Simulation summary

La4HfN5 (R-3m) by DFT (r2SCAN) -> computed energy band gap 0.0 eV
CuPd(HCO3)(NO3)3 (P21) by r2SCAN+U+rVV10 -> cell volume per atom 12 Å³ per atom
YCuZr₂O₆ (R-3m) by DFT (r2SCAN) -> cell volume per atom 13 Å³ per atom
CuFe₃(PO₄)₄ (Pm) by r2SCAN+U+rVV10 -> B_0 64 GPa
ScAl₂BO₆ (Pnma) by DFT (r2SCAN) -> B_0 213 GPa
actinium sesquioxide (I-42d) by DFT (r2SCAN) -> cell volume per atom 21 Å³ per atom; vs lab value: Ac2O3 (P-3m1): volume 18.16 Å³/atom (diffraction)
ordered Sn₀.₁₂₅Si₀.₈₇₅ (I-42m) by r2SCAN+rVV10 -> rigidity modulus 60 GPa, elastic modulus 147 GPa
Cs2I (P42/mnm), (110) surface, slab: large by DFT (r2SCAN) -> E_ads(H) from r2SCAN -0.44 eV, DFT-r2SCAN CH₃ adsorption energy 0.34 eV, ΔE(H*) − ΔE(CH₃*) computed with r2SCAN -0.78 eV
Ag₈Ru₈O₂₇ (P1) by DFT (r2SCAN) (remark: the magnetic order is undecided) -> max. atomic moment 1.18 Bohr magnetons, magnetic polarization J 0.07 T, absolute value of the spin polarization at E_F 15 %
La₃CuSiS₇ (P6₃), phosphorus atom occupying a sulfur lattice site by r2SCAN, against HSE06's band edges -> acceptor level position above E_v 0.87 eV, depth of the defect's deepest level from the nearer band edge 0.87 eV
MgCdPN3 (Pna21) by DFT (r2SCAN) -> mass density 4.93 g/cm³, formation energy with respect to competing phases 36 meV/atom, crystal binding energy relative to isolated atoms 4.09 eV atom⁻¹
Zn₆Ga₁₀Ge₉N₂₆ (P3) by hybrid DFT (HSE06) -> computed lowest direct bandgap 2.98 eV